First-principles data

a Pourbaix diagram (r2SCAN, with tabulated energies of ions and oxides) gives Zr5C4 in #166 (pH: 0) a ΔG_pbx (pH 0, 0.34 V) of 3.48 eV atom⁻¹, a proportion of atoms other than O and H forming aqueous or gaseous species at 0.34 V and pH 0 of 44 % and a volume ratio of oxygen-containing solid products to the parent phase at pH 0 and 0.34 V of 1.4.